Crystal	Space group	System	Theory	Remark	Result	expt.
tetragonal Hf1 O8 Si2 Sn1	I-4m2, #119	aluminum incorporated on the silicon sublattice (site 2 of 2), 1/6 substitution	PBEsol	-	lattice parameter a 6.537 Å; lattice constant c 6.084 Å; mean dopant–neighbour distance over the 4 closest atoms 1.745 Å; volumetric strain based on volume per atom 1.019 %	-
cubic Cl1 Tl1	Fm-3m, #225	-	LDA	-	calculated max. energy gap near EF 2.296 eV; calculated energy of the lowest unoccupied state relative to the highest occupied state 2.296 eV	Cl1 Tl1 (cubic, Pm-3m): band gap 3.2 eV
InTe	R3m	sheet, 1 layer	vdW-DF-cx	-	ionization potential (IP) 5.42 eV	-
CsCl-type CsI	-	-	PBE	-	calculated bandgap energy 3.69 eV	band gap 6.1 eV (CsCl type, mostly low-temperature values)
(100)-oriented monoclinic Mg1 O3 Si1 surface	C2/m, #12	15.5 Å thick film	PBEsol	-	calculated bandgap energy 3.26 eV	bulk Mg1 O3 Si1 (enstatite, Pbca): band gap 8.8 eV (300 K, normal-incidence specular reflectance)
monoclinic Cd1 F8 Mg3	P2/m, #10	neutral magnesium vacancy (site 2 of 2), 24-atom supercell, referenced to the pure elements	PBEsol	-	ΔEf 12.94 eV	-
hexagonal Bi1 Pd1	P6_3/mmc, #194	-	PW91	-	DOS within ~0.2 eV of EF 0.472 states/eV per atom; mean magnitude of the group velocity on the Fermi surface 8.656 10⁵ m/s	-
(100)-oriented rutile HfO2 surface	-	4.9 Å thick film	PBE	-	calculated smallest direct gap 4.363 eV	bulk HfO2 (phase not stated): smallest direct gap 5.9 eV
Mg3CuO4	Pm-3m	neutral O vacancy (next to 6 Mg), 32-atom cell	LDA	-	DOS within ~0.4 eV of EF 0.253 states/eV per atom	-
tetragonal C1 N3 Ti4	P4/mmm, #123	neutral titanium vacancy (next to 4 C and 2 N), 32-atom supercell, referenced to the pure elements	PBE	doubtful: it includes the strain energy of another functional's geometry	ΔEf 5.55 eV	-
monoclinic Ge1 Si1	Pm, #6	neutral silicon vacancy (site 3 of 4), 32-atom supercell, Ge-rich conditions	PET-OMat-S (machine-learned potential)	-	ΔEf 2.45 eV	-
monoclinic Ge5 S1 Te4	Cm, #8	-	PBE	-	calculated smallest direct gap 0.382 eV	-
Fe4Co	C2/m	-	EAM (force field)	-	volume 11.6 Å^3/atom	-
roquesite (CuInS2)	-	-	MACE-MPA-0 (machine-learned potential)	-	volume 21.9 Å^3/atom	volume 21.22 Å³/atom (diffraction)
FeCl2	P42/mnm	(100) surface, 14.9 Å film	LDA	not the ground state	total magnetic moment per atom 1.33 Bohr magnetons per atom	-
CuPt-ordered InGaAs2	R3m, #160	neutral indium vacancy, 28-atom supercell, referenced to the pure elements	PBEsol	-	ΔEf 2.90 eV	-